First-principles data

At the r2SCAN+rVV10 level, KCuMoN2 (P-4m2) shows a density of states within about 0.4 eV of the Fermi level of 0.520 states/eV per atom.
As measured, Mo2S3Se (alloy, P63/mmc) has an optical gap of 1.79 eV (1 layer, photoluminescence). At the LDA level, Mo2S3Se (Pmn21) shows a computed band gap of 0.65 eV.
At the r2SCAN+D3(BJ) level, Sn2Si4C3Ge3 (Cm) shows a density of states within about 0.4 eV of the Fermi level of 0.137 states/eV per atom.
According to PBEsol, Al4B2O (Cm) has a volume of 15.1 Å³/atom.
At the SevenNet-0 (machine-learned potential) level, a neutral Al vacancy (VAl) (site 2 of 6) in GaAl6PAs6 (P1) (28-atom host supercell, chemical potentials taken from the elemental phases) shows a defect formation energy of 2.75 eV.
At the LDA level, Ca2NH (P-3m1) (remark: doubtful: it includes the strain energy of another functional's geometry) shows an energy of formation of -0.96 eV/atom.
At the LDA level, a (11-20)-oriented surface of Cd3S2Se (P3m1) (8.5 Å thick film) shows an electron affinity of 4.72 eV.
At the LDA level, a Fe substitutional on Co (FeCo) (site 1 of 4) in Co2Cu (P-3m1) (with 4.17% iron) shows a density of states within about 0.4 eV of the Fermi level of 0.994 states/eV per atom, a spin polarisation near the Fermi level of -40.86 %, a net spin moment of the cell of 36.77 μB and a largest spin moment on one atom of 2.476 μB.
According to GFN1-xTB (tight binding), a Ga substitutional on Si (GaSi) (site 4 of 4) in TaSi4C5 (P3m1) (1 of 28 replaced) has a density of states within about 0.4 eV of the Fermi level of 0.234 states/eV per atom.
According to LDA, a (11-20)-oriented surface of InScO3 (R3c) (8.2 Å thick film) (remark: doubtful: it includes the strain energy of another functional's geometry) has a surface energy of 1.64 J/m2.
At the PBE level, a neutral Al vacancy (VAl) (site 3 of 5) in Al5PAs4 (Cm) (30 atoms per supercell) shows a largest spin moment on one atom of 0.114 μB.
At the PBEsol level, a F substitutional on O (FO) in thenardite (Na2SO4) (Fddd) (1 of 16 replaced) shows a substitution energy of 1.04 eV.
According to PBE+D3, a (010)-oriented surface of Ga3AlAs2Bi2 (Cm) (10.8 Å thick film) has an electron affinity of 4.07 eV.
According to PBEsol, the (110) surface of WNi (P4/mmm) (3.7 Å film) has a work function of 4.49 eV.
According to PBEsol, a (10-10)-oriented surface of InGaS3 (R32) (7.4 Å thick film) has a surface energy of 0.12 J/m2.
According to PBE, a (10-10)-oriented surface of Zr2CN (R-3m) (3.8 Å thick film) (remark: doubtful: it includes the strain energy of another functional's geometry) has a surface energy of 2.57 J/m2.
Experiment gives SiO2 (phase not stated) an electron affinity of 0.9 eV. At the HSE06@PBE level, a (110)-oriented surface of orthorhombic tridymite (SiO2) (C2221) (4.4 Å thick film) shows an electron affinity of 2.50 eV.
As measured, MgTiO3 (R-3) has a bulk modulus of 161 GPa (single crystal, high-pressure single-crystal X-ray diffraction). At the SevenNet-l3i5+D3(BJ) (machine-learned potential) level, MgTiO3 (C2/m) shows a bulk modulus of 154 GPa.
According to PBE, a neutral N vacancy (VN) in WN (P-3m1) (supercell of 36 atoms, under tungsten-rich conditions) (remark: doubtful: it includes the strain energy of another functional's geometry) has a defect formation energy of 0.70 eV.
At the PBE+rVV10L level, a neutral Al vacancy (VAl) (site 1 of 3) in InAl3O6 (R3) (40-atom host supercell, chemical potentials taken from the elemental phases) (remark: doubtful: it includes the strain energy of another functional's geometry) shows a defect formation energy of 11.57 eV.
At the PBEsol level, a neutral As interstitial (As_i) in GaAlNAs (P3m1) (36-atom host supercell, chemical potentials taken from the elemental phases) shows a defect formation energy of 0.99 eV.
At the HSE06 level, Al2PAs (P3m1) shows a computed widest gap near the Fermi level of 2.320 eV and a computed gap between filled and empty levels of 2.320 eV.
At the LAK level, a (11-20)-oriented surface of Sn2SeTe (R-3m) (6.5 Å thick film) (remark: doubtful: it includes the strain energy of another functional's geometry) shows a surface energy of 0.36 J/m2.
Measurements on Sr2NiWO6 (I4/m) find a band gap of 3.3 eV (powder, UV-vis diffuse reflectance). According to PBE, cubic Sr2NiWO6 (Fm-3m) has a computed band gap of 1.44 eV.
At the r2SCAN level, Li2BrCl (P4/mmm) shows a shear modulus (Hill average) of 21.27 GPa, a Young's modulus (Hill average) of 52.10 GPa, an energy of mixing from LiCl and LiBr in the Fm-3m structure of 15.45 meV/atom, a Poisson's ratio (Hill average) of 0.225, a longitudinal speed of sound in a polycrystal of 4.583 km/s and a transverse speed of sound in a polycrystal of 2.731 km/s.
According to rev-vdW-DF2, a sheet of alpha-PbO (P4/nmm) (2 layers thick) has an ionization energy of 4.52 eV.
According to PBEsol, a neutral Ru vacancy in ZrRuO4 (Cmmm) (24-atom cell, from the pure elements) (remark: doubtful: it includes the strain energy of another functional's geometry) has a defect formation energy of 4.01 eV.
Experiment gives Pd (Fm-3m) a work function of 4.99 eV (value at 0 K, vacuum thermionic emission). According to PBE+SOC, a (001)-oriented surface of Pd (Fm-3m) (17.4 Å thick film) has a work function of 5.07 eV.
At the PBE level, the (100) surface of α-PbO2 (Pbcn) (10.1 Å film) (remark: doubtful: it includes the strain energy of another functional's geometry) shows a surface energy of 1.13 J/m2.
At the PBE level, a (010)-oriented surface of TiGeO4 (Cmmm) (16.3 Å thick film) shows an electron affinity of 6.56 eV.
At the PBE level, the (11-20) surface of Ga3NPAs (P3m1) (3.7 Å film) shows an ionization energy of 5.63 eV.
At the PBEsol level, Co5Os (R32) shows a density of states within about 0.4 eV of the Fermi level of 1.295 states/eV per atom, a spin polarisation near the Fermi level of -8.00 %, a largest spin moment on one atom of 1.148 μB, a Drude plasma energy (mean over directions) of 4.308 eV, a Drude plasma energy (in the basal plane) of 4.002 eV and a Drude plasma energy (along c) of 4.863 eV.